formula; symmetry; case; functional; remark; result; measured
Mg3ZnO4; P-6m2, hexagonal; +3% uniaxial strain along [11-20]; DFT-PBEsol; -; "elastic strain energy 2.680 meV/atom; uniaxial stress (tension positive) 2.595 GPa"; -
Al4PAs3; P-4m2; -; DFT-r2SCAN; -; cell volume per atom 22.3 A^3/atom; -
magnesium silicon nitride (MgSiN2); I-42d, tetragonal; at 15 GPa; DFT-r2SCAN; -; "a 4.532 Å; unit-cell parameter c 7.658 Å; ρ_calc 3.395 g cm⁻³; average nearest-neighbor distance 1.799 Å; average Mg-site bond length (4 nearest neighbors) 2.037 Å"; MgSiN2 (Pna21) at ambient pressure: density 3140 kg/m³ (ceramic, 300 K)
K3Sc3Se2STe3; Cm; -; DFT-r2SCAN; -; "lowest zone-centre optic mode frequency (negative when imaginary) 85.76 cm⁻¹; one-third of the trace of the high-frequency dielectric tensor 6.603; static refractive index n(0) averaged over directions 2.570"; -
K4STe; R-3m; -; DFT (LDA); doubtful: it includes the strain energy of another functional's geometry; E_form -1.08 eV per atom; -
PtCoSi; F-43m, cubic; -; DFT-r2SCAN; -; "electron-phonon interaction constant lambda 0.149; electronic mean free path at T = 300 K 23.12 nm"; -
TaMnCoAl; F-43m, cubic; -; DFT-PBEsol; -; bulk elastic modulus 229 GPa; -
Y3ZnAl2; P4/mmm, tetragonal; -; PET-MAD-S 1.6 (machine-learned potential); -; cell volume per atom 23.2 A^3/atom; -
InGa4PAs4; R3m, rhombohedral; -; DFT-r2SCAN; -; calculated minimum vertical band gap 0.542 eV; -
Ti6C; Cmmm; -; DFT-r2SCAN; -; cell volume per atom 15.6 A^3/atom; -
Zn3Sb6Se2S; Cm, monoclinic; -; r2SCAN+D3(BJ); -; me* 0.25 m_e; -
Hf2Ti3ZrN6; P-3m1, trigonal; -; DFT-r2SCAN; -; calculated E_gap 0.00 eV; -
NbV3C4; Pm-3m, cubic; -; DFT-PBEsol; -; cell volume per atom 9.4 A^3/atom; -
BaYAu2; P4/mmm; -; DFT-PBEsol; -; "average electron speed at the Fermi level 4.736 10⁵ m/s; Hill shear modulus 23.69 GPa; modulus of elasticity (Hill average) 62.66 GPa; elastic constant C11 88.33 GPa; elastic constant C12 44.13 GPa; elastic constant C13 41.08 GPa"; -
Zn3Te2O; Cmc2_1, orthorhombic; -; r2SCAN+rVV10; -; E_form -0.79 eV per atom; -
Sr2MnO3; Immm, orthorhombic; -1% uniaxial strain along [010]; DFT-PBEsol; -; "electronic density of states near the Fermi level (within about 0.2 eV) 0.184 states/eV per atom; spin polarisation in the vicinity of the Fermi level -24.73 %; largest on-site spin moment 2.696 μB; elastic strain energy 0.967 meV/atom; uniaxial stress (tension positive) -2.199 GPa"; -
VRuSi; I4mm, tetragonal; -; PET-OMat-S (machine-learned potential); -; lowest zone-centre optic mode frequency (negative when imaginary) 223.5 cm⁻¹; -
WMoC2; Pmm2, orthorhombic; -; r2SCAN-L; -; "electronic density of states near the Fermi level (within about 0.2 eV) 0.185 states/eV per atom; average electron speed at the Fermi level 4.798 10⁵ m/s"; -
Cd3HgS2Te2; P3m1, trigonal; -1% uniaxial strain along [0001]; DFT-HSE06; -; calculated E_gap 0.28 eV; -
chromium diboride (CrB2); P6_3/mmc, hexagonal; -; DFT (LDA); -; cell volume per atom 7.5 A^3/atom; CrB2 (P6/mmm): volume 7.82 Å³/atom (diffraction)
LaLiSTe; R-3m, rhombohedral; -0.75% biaxial strain in the (10-10) plane; DFT-PBEsol; -; lowest zone-centre optic mode frequency (negative when imaginary) 51.19 cm⁻¹; -
Nb4Mn; I4/m; -; DFT-PBEsol; -; "elastic constant C33 316.8 GPa; elastic constant C44 37.43 GPa; VRH Poisson's ratio 0.392; longitudinal sound velocity vl (polycrystalline) 5.444 km/s; polycrystalline shear wave velocity 2.299 km/s; θD from the mean sound velocity 306.5 K"; -
CuCd2GaSe4; I-4, tetragonal; -3.6% biaxial strain in the (110) plane, other dimensions held; PBEsol+U; -; calculated E_gap 0.56 eV; -
YIrGa5; P4/mmm, tetragonal; -; DFT-HSE06; -; "elastic constant C33 177.3 GPa; elastic constant C44 48.48 GPa; VRH Poisson's ratio 0.267; longitudinal sound velocity vl (polycrystalline) 4.547 km/s; polycrystalline shear wave velocity 2.563 km/s; θD from the mean sound velocity 322.8 K"; -